DFT results

HSE06 hybrid DFT gives CoSeO3·H2O (space group P21) a Heyd–Scuseria–Ernzerhof (HSE06) energy gap E_g of 4.73 eV. HSE06 hybrid DFT predicts that monoclinic Fe3O2F5 (space group C2) has a Heyd–Scuseria–Ernzerhof (HSE06) energy gap E_g of 3.92 eV. HSE06 hybrid DFT gives tetragonal YbYAlO4 (space group I4mm) a Heyd–Scuseria–Ernzerhof (HSE06) energy gap E_g of 1.31 eV. HSE06 hybrid DFT predicts that trigonal FeGeOsO6 (space group P312) has a Heyd–Scuseria–Ernzerhof (HSE06) energy gap E_g of 1.80 eV. HSE06 hybrid DFT gives tetragonal CaEu4Br4F6 (space group I4/mmm) a Heyd–Scuseria–Ernzerhof (HSE06) energy gap E_g of 3.23 eV. HSE06 hybrid DFT predicts that rhombohedral Ba2Ce2Th3O11 (space group R-3m) has a Heyd–Scuseria–Ernzerhof (HSE06) energy gap E_g of 1.93 eV. HSE06 hybrid DFT predicts that CaMn2PtO6 (space group Cmmm) has a Heyd–Scuseria–Ernzerhof (HSE06) energy gap E_g of 0.00 eV. HSE06 hybrid DFT gives orthorhombic K2RhO2 (space group Immm) a Heyd–Scuseria–Ernzerhof (HSE06) energy gap E_g of 1.66 eV. HSE06 hybrid DFT gives cubic Cs2RbIrO6 (space group Fm-3m) a Heyd–Scuseria–Ernzerhof (HSE06) energy gap E_g of 1.56 eV. HSE06 hybrid DFT predicts that MnO(OH) (space group P21) has a Heyd–Scuseria–Ernzerhof (HSE06) energy gap E_g of 1.55 eV. HSE06 hybrid DFT predicts that tellurantimony (Sb2Te3) has a Heyd–Scuseria–Ernzerhof (HSE06) energy gap E_g of 0.23 eV. In experiments on it, the band gap is 0.28 eV. HSE06 hybrid DFT predicts that MnFeCrO4 (space group Imma) has a Heyd–Scuseria–Ernzerhof (HSE06) energy gap E_g of 1.90 eV. HSE06 hybrid DFT gives rhombohedral KFe3O5 (space group R32) a Heyd–Scuseria–Ernzerhof (HSE06) energy gap E_g of 3.36 eV. HSE06 hybrid DFT gives trigonal CsBi2Fe2O7 (space group P312) a Heyd–Scuseria–Ernzerhof (HSE06) energy gap E_g of 0.10 eV. HSE06 hybrid DFT predicts that rhombohedral Eu3(PO4)2 (space group R-3m) has a Heyd–Scuseria–Ernzerhof (HSE06) energy gap E_g of 3.18 eV. HSE06 hybrid DFT gives orthorhombic Tl2SrO2F4 (space group Ccce) a Heyd–Scuseria–Ernzerhof (HSE06) energy gap E_g of 1.20 eV. HSE06 hybrid DFT predicts that orthorhombic KNaCoN (space group Pmmm) has a Heyd–Scuseria–Ernzerhof (HSE06) energy gap E_g of 1.39 eV. HSE06 hybrid DFT predicts that monoclinic BC2N (space group Pm) has a Heyd–Scuseria–Ernzerhof (HSE06) energy gap E_g of 1.27 eV. As measured, BC2N (phase not stated) has a band gap of 2.0 eV. HSE06 hybrid DFT predicts that rhombohedral EuCO3 (space group R3m) has a Heyd–Scuseria–Ernzerhof (HSE06) energy gap E_g of 2.98 eV. HSE06 hybrid DFT predicts that orthorhombic MnCrO4 (space group Cmmm) has a Heyd–Scuseria–Ernzerhof (HSE06) energy gap E_g of 1.68 eV. HSE06 hybrid DFT predicts that monoclinic Li11Ni5O16 (space group Cm) has a Heyd–Scuseria–Ernzerhof (HSE06) energy gap E_g of 2.28 eV. HSE06 hybrid DFT gives FeVO3 (space group R-3) a Heyd–Scuseria–Ernzerhof (HSE06) energy gap E_g of 1.37 eV. HSE06 hybrid DFT gives tetragonal Ba2CoTaO6 (space group I4/mmm) a Heyd–Scuseria–Ernzerhof (HSE06) energy gap E_g of 2.60 eV. HSE06 hybrid DFT predicts that cinnabar-type HgTe has a Heyd–Scuseria–Ernzerhof (HSE06) energy gap E_g of 0.87 eV. In the lab, HgTe (zincblende, F-43m) shows a band gap of 0.0 eV (298 K, zero-gap, direct).